Computed values

With DFT-PBEsol, we obtain for Ce2BiO2 (I4/mmm) (+1.5% biaxial strain in the (100) plane) a lattice parameter c of 12.96 angstrom, a ρ of 8.431 g/cm^3, a mean nearest-neighbour (NN) spacing of 2.539 angstrom, a shortest center-to-vertex distance in the O coordination polyhedron of 2.303 angstrom, a maximum first-shell bond length around oxygen of 2.337 angstrom and an out-of-plane strain normal to (100) of -1.169 %. Experimentally, unstrained Ce2BiO2 (I4/mmm) has c = 13.74 Å (powder). With DFT-PBEsol, we obtain for orthorhombic niobium oxyphosphate (Pnma) a calculated band gap of 2.36 eV. With DFT-PBEsol, we obtain for Th2InH4 (I4/mcm) (on the lattice of Th2AlH4) a calculated band gap of 0.00 eV. Calculations on Ti4AlC2As (P-6m2) (+3% uniaxial strain along [1-100]) with DFT-PBEsol yield a DOS near EF (about ±0.2 eV) of 0.496 states/eV per atom, a strain-induced change in total energy of 6.102 meV atom⁻¹ and a tension-positive uniaxial stress of 5.126 GPa. With DFT-r2SCAN, we obtain for BaSrFe4Se6 (Amm2) (spins ferromagnetic) a net magnetization of 1.21 μB/atom. With DFT-PBE, we obtain for HgBiO2 (P63/mmc) an average volume per atom of 20.3 A^3/atom. Calculations on Ba2SrTi3O9 (Pm) (-1.2% biaxial strain in the (001) plane) with DFT-r2SCAN yield an average volume per atom of 12.5 A^3/atom. Calculations on an isolated sheet of WMoO6 (both in-plane lattice constants changed by +1%) with GLLB-SC yield a hole effective mass mh* harmonically averaged over directions of 1.398 m0.